At the r²SCAN level, Sn<sub>Ti</sub> in Sr<sub>2</sub>TiTaO<sub>6</sub> [P4/mmm, No. 123] (1 in 4) shows an a of 4.002 Å, a unit cell dimension c of 8.012 Å, a mean distance between the dopant and its 6 nearest neighbours of 2.032 Å and a volume change per atom of 1.432 %.
At the GGA-PBEsol level, P<sub>C</sub> in 3C-SiC [F-43m, No. 216] (1 in 16) shows an a of 4.409 Å, a mean distance between the dopant and its 4 nearest neighbours of 2.182 Å and a volume change per atom of 3.456 %.
At the r²SCAN level, Zr<sub>Hf</sub> in ordered Hf<sub>0.5</sub>Ti<sub>0.5</sub>O<sub>2</sub> [P2<sub>1</sub>2<sub>1</sub>2, No. 18] (1 in 4) shows an a of 4.710 Å, a cell parameter along the b axis of 5.087 Å, a unit cell dimension c of 5.630 Å, a mean distance between the dopant and its 6 nearest neighbours of 2.097 Å and a volume change per atom of 0.469 %.
At the GGA-PBEsol level, TiMnB [Fmmm, No. 69] shows an a of 4.369 Å, a cell parameter along the b axis of 7.129 Å, a unit cell dimension c of 7.704 Å, a crystal density of 6.290 g cm⁻³, an average nearest-neighbor distance of 2.222 Å and an average bond length from Ti to its 15 closest atoms of 2.586 Å.
According to GGA-PBEsol, CsRbSnF6 [P3m1] has an a of 6.182 Å, a unit cell dimension c of 4.921 Å, a crystal density of 4.599 g cm⁻³, an average nearest-neighbor distance of 2.218 Å and a shortest interatomic distance of 1.987 Å.
According to GGA-PBE, VPtNi [Imm2, No. 44] has an a of 2.687 Å, a cell parameter along the b axis of 3.654 Å, a unit cell dimension c of 8.022 Å, a crystal density of 12.85 g cm⁻³, an average nearest-neighbor distance of 2.604 Å and a shortest interatomic distance of 2.592 Å.
According to rev-vdW-DF2, B2CTe [P3m1] has an a of 3.098 Å, a unit cell dimension c of 6.166 Å, a crystal density of 5.224 g cm⁻³, an average nearest-neighbor distance of 1.807 Å and an average interlayer spacing of 6.165 Å.
At the GGA-PBE level, Si<sub>B</sub> (site 1 of 3) in Al<sub>2</sub>B<sub>3</sub>N<sub>4</sub>P [Imm2, No. 44] (16.7% Si) shows an a of 2.977 Å, a cell parameter along the b axis of 2.974 Å, a unit cell dimension c of 20.98 Å, a mean distance between the dopant and its 4 nearest neighbours of 1.827 Å and a volume change per atom of 4.225 %.
According to GGA-PBE, ordered Ge<sub>0.5</sub>Si<sub>0.5</sub>S<sub>2</sub> [I-4, No. 82] has an a of 5.725 Å and a unit cell dimension c of 8.903 Å.
According to GGA-PBEsol, P substituting for O (4-fold site) in Ba2NdNbO6 [C2/m] (16.7% P) has an a of 10.78 Å, a cell parameter along the b axis of 6.411 Å, a unit cell dimension c of 6.384 Å, an average distance from the dopant site to its nearest neighbor of 2.589 Å and a volume change per atom of 11.54 %.
At the GGA-PBE level, TiZnGa<sub>2</sub> [P4/mmm, No. 123] shows an a of 3.975 Å and a unit cell dimension c of 3.887 Å.
According to GGA-PBEsol, Au<sub>Pt</sub> (site 2 of 3) in Pt<sub>3</sub>NiAl<sub>6</sub> [P3m1, No. 156] (1 in 9) has an a of 4.169 Å, a unit cell dimension c of 10.25 Å, a mean distance between the dopant and its 11 nearest neighbours of 2.743 Å and a volume change per atom of 0.698 %.
According to GGA-PBEsol, Mg2Zn3O5 [R3m] has an a of 3.232 Å and a unit cell dimension c of 39.31 Å.
According to PBE+D3(BJ), ordered La<sub>2</sub>S<sub>1.5</sub>Se<sub>1.5</sub> [Pmc2<sub>1</sub>, No. 26] has an a of 4.151 Å, a cell parameter along the b axis of 11.00 Å and a unit cell dimension c of 11.36 Å.
Experimentally, BaAl2Si2O8 (P-3) has a = 5.25, c = 7.84 Å (X-ray diffraction). According to GGA-PBEsol, BaAl<sub>2</sub>Si<sub>2</sub>O<sub>8</sub> [P-3, No. 147] has an a of 5.301 Å and a unit cell dimension c of 7.846 Å.
At the PBE+D3(BJ) level, Sb<sub>Mo</sub> (site 3 of 4) in ordered MoS<sub>1.75</sub>Se<sub>0.25</sub> [P3m1, No. 156] (1 in 16) shows an a of 3.182 Å, a unit cell dimension c of 24.42 Å, a mean distance between the dopant and its 6 nearest neighbours of 2.647 Å and a volume change per atom of 1.424 %.